DFT results

Experimentally, K2TeCl6 (Fm-3m) at ambient pressure has a volume of 28.96 Å³/atom (diffraction). When cubic K2TeCl6 (Fm-3m) (at 1 GPa) is calculated with GGA-PBEsol, the volume is 26.9 Å³/atom. When CuCo3 (P4/mmm) is calculated with GGA-PBEsol (remark: without LO-TO splitting), the highest zone-center phonon is 268 cm-1. We ran GGA-PBEsol on MnFe3Ni4 (P2/m) (+1.5% biaxial strain in the (001) plane, other dimensions held) (remark: doubtful) and found that its energy relative to the unstrained cell is 6.518 meV/atom. When MoFeSn (P6_3/mmc) is calculated with WC, the magnetic moment is 0.00 μB/atom. When Mn3Fe2Ni (Pmm2) is calculated with GGA-PBE (remark: doubtful: it includes the strain energy of another functional's geometry), the formation energy is 0.03 eV/atom. We ran r²SCAN on MnAs (Fm-3m) (remark: doubtful: the reference from which the result counts may be unsound) and found that its energy relative to the Pnma structure is 48.55 meV/atom. We ran LAK on BaWP2O8 (C2/m) and found that its calculated band gap is 0.00 eV. When KTiSe2 (R3m) (-4.5% biaxial strain in the (0001) plane) is calculated with GGA-PBEsol, the volume is 21.6 Å³/atom. When TiTa3Co8 (P3m1) (+1.5% uniaxial strain along [0001]) is calculated with LDA, the lattice constant a is 4.624 Å, the lattice constant c is 7.686 Å, the density is 12.39 g/cm³, the mean distance to the nearest neighbour is 2.440 Å, the shortest distance from Co to its first shell of neighbours is 2.295 Å and the longest distance from Co to its first shell of neighbours is 2.353 Å. We ran r²SCAN on Ge3SeTe2 (C2/m) (at 1 GPa) and found that its volume is 24.6 Å³/atom. We ran PBE+D4 on a sheet of In2Te3 and found that its density of states within about 0.2 eV of the Fermi level is 0.401 states/eV per atom. When TlIn2 (P6/mmm) is calculated with revPBE, the volume is 30.0 Å³/atom. When ordered Ge0.5Si2.5N4 (Pm) (-0.8% biaxial strain in the (001) plane) is calculated with GFN1-xTB (tight binding), the energy relative to the unstrained cell is 1.466 meV/atom and the mean in-plane stress, positive in tension is -2.582 GPa. We ran rigid-ion Morse (force field) on BaSrZr2O6 (P4/mmm) (P4/mmm order with 67% unlike pairs) and found that its energy relative to the Fm-3m order is -1.450 meV/atom. When Ta2V3C5 (P-6m2) (on the lattice of Ta2Nb3C5) is calculated with vdW-DF-cx, the calculated band gap is 0.00 eV. We ran MACE-MPA-0 (machine-learned potential) on rutile SnO2 (P42/mnm) (+1% biaxial strain in the (001) plane) and found that its energy relative to the unstrained cell is 2.021 meV/atom and its mean in-plane stress, positive in tension is 2.548 GPa.